| Compound | Symmetry | Case | Functional | Remark | Result | experiment |
|---|---|---|---|---|---|---|
| palladium selenide (Pd3Se4) | R-3m, No. 166 | neutral Se vacancy (V_Se) (site 2 of 2), 28-atom supercell | r2SCAN+rVV10 | - | average outward relaxation of the first-neighbor shell around the defect -0.008 angstrom; largest atomic shift in the host crystal 1.088 angstrom | - |
| 2H-CuScO2 | P6_3/mmc, No. 194 | Mn substituting for Cu (Mn_Cu), 1-in-8 replacement | r2SCAN | - | unit cell dimension a 3.216 angstrom; unit cell dimension c 11.40 angstrom; average distance from the dopant site to its 2 nearest neighbors 1.865 angstrom; ΔV_atom/V_atom 0.470 % | - |
| Chevrel-phase Mo3Te4 | - | Hf substituting for Mo (Hf_Mo), 1-in-12 replacement | mTASK | - | theoretical widest DOS gap near the Fermi level EF 0.328 eV; theoretical gap between the highest occupied and lowest unoccupied levels 0.000 eV | undoped Mo3Te4 (hR15, R-3): band gap 0 eV (a metal, no gap) |
| Ni5In intermetallic | Cmmm, No. 65 | (100) slab, 3.6 Å thick | HSE06 | doubtful: it includes the strain energy of another functional's geometry | γ_surf 1.25 J m⁻² | - |
| PtNi2CuAl4 intermetallic | Pmmm, No. 47 | neutral Cu-on-Ni antisite (Cu_Ni) (site 2 of 2), 32 atoms per supercell, pure elements as reference | PBEsol | - | formation energy E_f 0.92 eV | - |
| barium iridium nickel arsenide (BaIrNiAs2) | I-4m2, No. 119 | (100) slab, 10.0 Å thick | r2SCAN | - | γ_surf 0.74 J m⁻² | - |
| K2NiF4-type TiSr2O4 | - | (100) slab, 9.7 Å thick | r2SCAN | - | theoretical band gap 2.17 eV | bulk TiSr2O4 (I4/mmm): band gap 3.52 eV (powder, 295 K, diffuse reflectance) |
| SnHfS2Te2 | P-3m1, No. 164 | neutral Sn vacancy (V_Sn), 24 atoms per supercell, pure elements as reference | r2SCAN+D3(BJ) | - | formation energy E_f 3.81 eV | - |